Simulation summary

TlO3Cl in R3m, no. 160 by DFT-LDA => calculated bandgap 4.29 eV
Rb2TeBr6 in I4/m, no. 87 by HSE06 hybrid DFT => calculated bandgap 2.68 eV; vs measured: Rb2TeBr6 (Fm-3m): optical gap 2.07 eV (powder, UV-visible absorption edge)
SnPb2O4 in P1, no. 1 by HSE06 hybrid DFT => calculated bandgap 2.88 eV
Cs2Sr2SbAs in P4mm by HSE06 hybrid DFT => calculated bandgap 1.74 eV
MgCdTeS in Pm, no. 6, +3.6% [001]/[010] shear strain by HSE06 hybrid DFT => calculated bandgap 1.89 eV
α-HgS, +2.25% [0001]/[1-100] shear strain by HISS => calculated bandgap 2.98 eV; vs measured: unstrained HgS (red HgS, P3121): band gap 2.1 eV
Zr4Ta4AgAu3 in I4mm, no. 107 by DFT-LDA => calculated bandgap 0.00 eV
ScNi in Pm-3m by HSE06 hybrid DFT => calculated bandgap 0.00 eV